Calculated properties

crystal & symmetry & system & observed & method & remark & result \\
\hline
HfMo5CN5 & P3m1 & - & - & PET-MAD-S 1.6 (machine-learned potential) & - & V/N 10.4 Å³ per atom \\
β-silicon nitride & - & initial structure: P63 & formation enthalpy = -828 kJ/mol (powder, 298.15 K, fluorine combustion calorimetry) & revPBE+D3(BJ) & doubtful: it includes the strain energy of another functional's geometry & ΔHf -1.18 eV/atom \\
ordered ZrSe1.5S0.5 & - & atomically thin sheet, biaxial in-plane strain ε = +3% & - & GFN1-xTB (tight binding) & - & computed band gap 0.77 eV \\
Al6PAs3Sb2 & P3m1 & P = 2 GPa & - & DFT-PBE & - & unit cell dimension a 4.087 Å; c-axis lattice parameter 20.25 Å; crystallographic density Dx 3.748 g/cm³; mean nearest-neighbour (NN) spacing 2.473 Å; shortest Al nearest-neighbour distance 2.373 Å; longest Al–X distance (X = first-shell neighbor) 2.661 Å \\
ordered MoS1.5Se0.5 & P3m1 & -3% strain applied along the [1-100] axis & MoS1.5Se0.5 (alloy, P63/mmc): optical gap = 1.79 eV (1 layer, photoluminescence) & HSEsol & - & computed band gap 1.23 eV \\
Fe2IrPd & P4/mmm & - & - & DFT-r2SCAN & - & computed band gap 0.00 eV \\
gallium nitride & P6_3/mmc & - & GaN (P63mc): band gap = 3.39 eV (bulk) & DFT-PBE & - & computed band gap 1.10 eV \\
Ag2Sn3 & P-3m1 & - & - & PET-OMat-S (machine-learned potential) & doubtful: it relaxed to a cell whose proportions differ from the given one's by over 8% & lowest Γ-point phonon frequency excluding acoustic modes (imaginary reported as negative) 42.77 cm⁻¹ \\
ordered Ta0.5Nb0.5P & Imm2 & (010) in-plane biaxial strain of -0.5% & - & DFT-PBEsol & - & strain energy per atom 0.853 meV per atom; average of the two in-plane principal stresses (tension taken as positive) -1.743 GPa \\
Ag3CuCl2Br2 & R-3m & P = 3 GPa & - & DFT-PBE & doubtful: the gap is so narrow that the bands may be crossed or inverted & computed band gap 0.12 eV \\
cassiterite (tin dioxide) & - & - & bulk modulus = 203 GPa (polycrystal, ultrasonic) & DFT-PBEsol & - & compression modulus 190 GPa \\
Mg3Al2O6 & R3m & - & - & rigid-ion Morse (force field) & - & elastic stiffness c44 34.81 GPa; Poisson's ratio from the Hill-averaged bulk and shear moduli 0.415; longitudinal wave velocity of the polycrystalline aggregate 8.153 km s⁻¹; transverse sound velocity vt of the polycrystalline aggregate 3.111 km s⁻¹; ΘD (elastic) 480.2 K \\